First-principles data

We ran DFT-LDA on wurtzite boron nitride (under +1.12% shear between [1-100] and [11-20]) and found that its calculated direct band gap is 8.207 eV. In the lab, BN (hexagonal (layered), P63/mmc) shows a smallest direct gap of 6.42 eV (film, 300 K, photocurrent excitation spectroscopy).
We ran rev-vdW-DF2 on Ca6SnSe2S6 (space group Fm-3m) and found that its calculated direct band gap is 0.898 eV.
We ran revPBE0 on Rb2TeCl2Br4 (space group I4/m) and found that its calculated direct band gap is 3.925 eV.
We ran optB88-vdW on Al2ZrO5 (space group Cmcm, orthorhombic) (-0.5% (001) biaxial strain) and found that its calculated direct band gap is 4.974 eV.
We ran r2SCAN+D3(BJ) on selenium dioxide (space group Pmc21, orthorhombic) and found that its calculated direct band gap is 4.413 eV.
When Cd3HgSTe3 (space group P3m1, trigonal) is calculated with r2SCAN+D4+SOC (remark: doubtful: the gap is so narrow that the bands may be crossed or inverted), the calculated direct band gap is 0.015 eV.
We ran HSE on SrAlGaB2O7 (space group R3, rhombohedral) (-3% (0001) biaxial strain) and found that its calculated direct band gap is 6.142 eV, its strain energy is 14.90 meV/atom and its mean in-plane stress σ_∥ (positive = tensile) is -5.589 GPa.
We ran HSE06+D3(BJ) on Th3Se3H3IBr2 (space group Cm, monoclinic) and found that its calculated direct band gap is 3.808 eV.
We ran GW (G0W0@HSE06) on Li2ZnSi (space group F-43m, cubic) and found that its calculated direct band gap is 1.774 eV.
When Al6Si5 (space group R-3c, rhombohedral) (using the Al6Ge5 cell parameters) is calculated with GW (G0W0@r2SCAN), the calculated direct band gap is 1.082 eV.
When HgGa4As4S (space group R3m, rhombohedral) is calculated with mTASK, the calculated direct band gap is 1.243 eV.
We ran B3LYP on RbKSe (space group P42/mmc, tetragonal) and found that its calculated direct band gap is 3.160 eV.
When RbC (space group Immm, orthorhombic) is calculated with PBE0, the calculated direct band gap is 5.198 eV.
We ran r²SCAN on CsKLi2Se2 (space group P4mm, tetragonal) and found that its calculated direct band gap is 2.840 eV.
We ran evGW0@r2SCAN on V2MoO8 (space group Cmm2) (-0.75% uniaxial strain along [010]) and found that its calculated direct band gap is 2.971 eV.
When Mg2CdHgTe4 (space group P3m1, trigonal) (+1% (0001) biaxial strain) is calculated with mBJ, the calculated direct band gap is 1.168 eV.
When Pb3Mg2S5 (space group R-3m, rhombohedral) (using the Pb3Cd2S5 cell parameters) is calculated with GGA-PBEsol, the calculated direct band gap is 0.833 eV.
When RbKCdO2 (space group I4mm, tetragonal) is calculated with DFT-LDA, the calculated direct band gap is 1.619 eV.
When InAl2P3 (space group Imm2) (at 4 GPa) is calculated with r2SCAN+rVV10, the calculated direct band gap is 1.838 eV.
We ran WC on BaMg2O3 (space group Immm, orthorhombic) and found that its calculated direct band gap is 3.334 eV.
When HZO (space group I41/a, tetragonal) is calculated with HSE, the calculated direct band gap is 6.030 eV.
When ZnTaVO6 (space group P1, triclinic) is calculated with HSE12, the calculated direct band gap is 4.647 eV.
We ran r²SCAN on MgBiO3 (space group R-3) and found that its calculated direct band gap is 1.480 eV.
When HfSiC2 (space group Cm) is calculated with AM05, the calculated direct band gap is 0.839 eV.
When Rb2NaLiS2 (space group P-4m2, tetragonal) (using the K2NaLiS2 cell parameters) is calculated with vdW-DF-cx, the calculated direct band gap is 3.112 eV.
We ran HSE on Pb3ZnSTe3 (space group R3m, rhombohedral) (using the Pb3CdSTe3 cell parameters) (remark: doubtful: a control may not isolate what it is meant to, or may not be quite as described) and found that its calculated direct band gap is 1.055 eV.
We ran GGA-PBEsol on Ga2AlB2As5 (space group R3m, rhombohedral) (remark: doubtful: the gap is so narrow that the bands may be crossed or inverted) and found that its calculated direct band gap is 0.150 eV.
When BAl2N3 (space group Cc) is calculated with HSE, the calculated direct band gap is 4.575 eV.
When copper tantalum nitride (space group R-3m, rhombohedral) is calculated with r²SCAN, the calculated direct band gap is 0.811 eV.
We ran GW (G0W0@HSE06) on Al2Tl2SSe3 (space group P3m1, trigonal) (-1% (0001) biaxial strain) and found that its calculated direct band gap is 1.901 eV.
When InSc2AlSb4 (space group R3m) is calculated with HISS, the calculated direct band gap is 1.584 eV.
We ran optB88-vdW on CsMgZn3As3 (space group Pmm2, orthorhombic) and found that its calculated direct band gap is 0.184 eV.